Computed values

[hybrid DFT (HSE06)] zinc monoxide in P4/mmm, under biaxial strain of -2.4% in the (001) plane (remark: doubtful: the step to a band edge, which was taken from another method's bands, may not hold here): computed minimum direct band gap = 3.929 eV [experiment: unstrained ZnO (wurtzite, P63mc): band gap 3.37 eV]
[DFT (PBE)] Cs2BaPbCl6 in P4/mmm, at 4 GPa: computed minimum direct band gap = 2.484 eV
[LAK] In2GaAlSbAs3 in Pmm2, +2% uniaxial deformation along [010]: computed minimum direct band gap = 0.873 eV
[DFT (r2SCAN)] SnWO5 in Cm, 10 GPa: computed minimum direct band gap = 2.332 eV
[HSE06@PBE] BaPbZr2O6 in Pmm2: computed minimum direct band gap = 4.993 eV
[GW (G0W0@PBE)] BaSrTi2O6 in R3m, +2% biaxial strain in the (0001) plane, other dimensions held: computed minimum direct band gap = 3.847 eV [experiment: BaSrTi2O6 (alloy, Pm-3m): smallest direct gap 3.96 eV (film, optical transmittance)]
[hybrid DFT (HSE06)] rubidium hydroxide in P2_1/m, +1.5% equibiaxial strain in (010), other strain components zero: computed minimum direct band gap = 4.935 eV
[DFT (PBEsol)] InGaAlP3 in Cm: computed minimum direct band gap = 1.588 eV
[HSE06@PBE] Li2PbNb2O7 in I4/mmm: computed minimum direct band gap = 4.177 eV
[HSE03] GeSnO4 in P321: computed minimum direct band gap = 3.736 eV
[hybrid DFT (HSE06)] ScNiAs in F-43m: computed minimum direct band gap = 1.665 eV
[DFT (r2SCAN)] PbSi4C5 in P3m1: computed minimum direct band gap = 1.289 eV
[HSE06@PBE] AlBNP in P3m1, 5 GPa: computed minimum direct band gap = 2.236 eV
[DFT (PBE)] InGaSe2, 2D sheet, uniaxial strain εxx = +3.2%, x ∥ shortest lattice vector: computed minimum direct band gap = 1.310 eV
[DFT (PBEsol)] Ba2ZrSnO6 in P4/mmm: computed minimum direct band gap = 2.597 eV [experiment: BaZr0.5Sn0.5O3 (alloy, Pm-3m): band gap 4.2 eV (UV-vis diffuse reflectance at room temperature)]
[HSE06@PBE] KBiHf2S6 in P4/mmm: computed minimum direct band gap = 1.242 eV
[HSE06@PBE] Zn6STe5 in Cm: computed minimum direct band gap = 1.540 eV
[HSE03] thallium monochloride in Fm-3m: computed minimum direct band gap = 3.134 eV [experiment: TlCl (Pm-3m): smallest direct gap 3.42 eV]
[GW (G0W0@PBEsol)] InGaAl2N4 in P3m1, +1% uniaxial strain along [1-100]: computed minimum direct band gap = 2.297 eV
[WC] La2V2O9 in C2/m, at 10 GPa (remark: doubtful: the gap is so narrow that the bands may be crossed or inverted): computed minimum direct band gap = 0.026 eV
[HSEsol] HfSnO4 in P-3m1: computed minimum direct band gap = 3.713 eV
[HSE06@PBE] BiSb3Se2Te4 in Cm, under biaxial strain of +1.6% in the (001) plane (remark: doubtful: the gap is so narrow that the bands may be crossed or inverted): computed minimum direct band gap = 0.152 eV
[HSE06@PBE] A-type yttrium sesquioxide in P-3m1, under biaxial strain of -0.5% in the (0001) plane: computed minimum direct band gap = 6.103 eV [experiment: unstrained Y2O3 (cubic, Ia-3): band gap 5.6 eV]
[HSE03] B2PN, 2D sheet, both in-plane lattice constants changed by -1.5%: computed minimum direct band gap = 2.414 eV
[HSEsol] Sc3InAl2N6 in Cm, +1.5% equibiaxial strain in (001), other strain components zero: computed minimum direct band gap = 2.276 eV
[PBE+D3(BJ)] WMoS3Se in Cm, sheared by +4.5% between the [001] and [010] axes: computed minimum direct band gap = 1.507 eV
[rVV10] GaScBN3 in Amm2, on the lattice of GaAlBN3: computed minimum direct band gap = 1.042 eV
[GW (G0W0@PBE)] Cd2Zn2S3Se in P3m1: computed minimum direct band gap = 2.083 eV
[DFT (PBE)] In4Al3P7 in R3m: computed minimum direct band gap = 1.189 eV
[DFT (PBE)] InGaAsP in Pmn2_1: computed minimum direct band gap = 0.585 eV
[GW (G0W0@PBE)] CuAu-ordered Ga2PAs in P-4m2, -1% biaxial strain in the (100) plane: computed minimum direct band gap = 1.605 eV [experiment: GaP0.5As0.5 (alloy, F-43m): smallest direct gap 2.04 eV (polycrystal, 1e+17 carriers per cm³, 300 K, electroreflectance)]
[HSE06@PBE] trigonal elemental selenium in P3_221, -1% uniaxial deformation along [0001]: computed minimum direct band gap = 1.194 eV [experiment: unstrained Se (P3221): smallest direct gap 1.95 eV (at an unstated temperature)]